Computed values

DFT (LDA) predicts that rocksalt scandium monoantimonide (at a pressure of 6 GPa) has a cell volume per atom of 22.1 Å^3/atom. Experiment gives ScSb (Fm-3m) at ambient pressure a volume of 25.05 Å³/atom (diffraction).